Q: What does DFT-PBEsol give for C₂N₃Zr₅ (space group R-3m)?
A: The electronic DOS in a window of about ±0.2 eV centered on the Fermi energy is 0.248 states/eV per atom.

Q: What does DFT-PBE give for Al₄HoMn (space group Cmcm)?
A: The unit-cell edge length a is 4.098 Å, the lattice parameter b is 15.86 Å and the c-axis lattice parameter is 6.578 Å.

Task: estimate the DFT-PBEsol result for hcp Ag (space group P63/mmc) (remark: without LO-TO splitting).
Answer: highest Γ-point phonon frequency 178 cm^-1

Task: estimate the DFT-r2SCAN result for FeMn₂Ni₄Pt (space group Pmm2).
Answer: magnetic moment 1.64 Bohr magnetons per atom

Q: What does PET-OMAD-S (machine-learned potential) give for Pd₂Si₄TiZr (space group Pm) (-2% biaxial strain in the (100) plane)?
A: The mean atomic volume is 15.1 Å³/atom.

Q: What does DFT-r2SCAN give for Ge₇Si (space group Cmm2)?
A: The mean atomic volume is 22.4 Å³/atom.

Q: What does DFT-PBE give for Cu₂NbO₆Ta (space group R3) (on the lattice of Na2TaNbO6)?
A: The calculated minimum vertical band gap is 1.100 eV.

Task: estimate the SevenNet-0 (machine-learned potential) result for GeHfO₃ (space group Amm2).
Answer: enthalpy of formation -2.47 eV/atom

Task: estimate the DFT-HSE06 result for Ce₃HfO₈ (space group P4/mmm).
Answer: calculated minimum vertical band gap 3.565 eV

Q: What does PBE+D3(BJ) give for ZrSnS3Te (space group P3m1) (-0.5% biaxial strain in the (0001) plane)?
A: The mean atomic volume is 24.0 Å³/atom.

Q: What does PET-OMAD-S (machine-learned potential) give for zinc germanium nitride (ZnGeN₂) (space group P-6m2)?
A: The bulk modulus B0 is 170 GPa.

Task: estimate the PBE0@PBE result for willemite-II silicon nitride (at 12 GPa).
Answer: calculated band gap Eg 6.31 eV
Experiment gives Si3N4 (amorphous) at ambient pressure a band gap of 5.0 eV (298 K).

Q: What does DFT-PBE give for CuAu-ordered GaInSb₂?
A: The mean atomic volume is 33.2 Å³/atom.

Task: estimate the DFT-PBEsol result for AgAl (space group R-3m) (on the lattice of AlCu).
Answer: electronic DOS in a window of about ±0.2 eV centered on the Fermi energy 0.320 states/eV per atom

Task: estimate the DFT-PBE result for 3R-copper indium oxide.
Answer: mean atomic volume 14.4 Å³/atom
In experiments on CuInO2 (R-3m), the volume is 13.60 Å³/atom (diffraction).

Q: What does DFT-PBE give for cubic PbTiO3 (space group Pm-3m)?
A: The Poisson's ratio νH in the Hill approximation is 0.274, the longitudinal acoustic velocity (polycrystalline average) is 6.092 km s⁻¹, the transverse elastic wave velocity in the polycrystal is 3.398 km s⁻¹ and the ΘD (elastic) is 485.2 K.
In the lab, PbTiO3 (tetragonal perovskite, P4mm) shows a Poisson's ratio of 0.2. In the lab, PbTiO3 (P4mm) shows a Debye temperature of 337 K (polycrystal, calorimetric, specific heat).